Computed values

* InGaSe3 (indium gallium selenide) in Cm: DFT-LDA formation enthalpy -0.4 eV per atom
* SrTiO3 (strontium titanium oxide) in Amm2, under 3 GPa: DFT (PBE) cell volume per atom 12 Å³ per atom [experimental value: SrTiO3 (Pm-3m) at ambient pressure: volume = 11.91 Å³/atom (diffraction)]
* RuCoNiSi6 (ruthenium cobalt nickel silicide) in P3m1, shear strain of +1.5% between the [11-20] and [0001] directions: optB88-vdW near-Fermi-level density of states (DOS, window half-width ≈ 0.2 eV) 0.362 states/eV per atom
* Ru-Co compound Ru7Co in Amm2: GFN1-xTB (tight binding) (remark: without LO-TO splitting) highest-frequency Γ mode without LO–TO splitting 222 cm⁻¹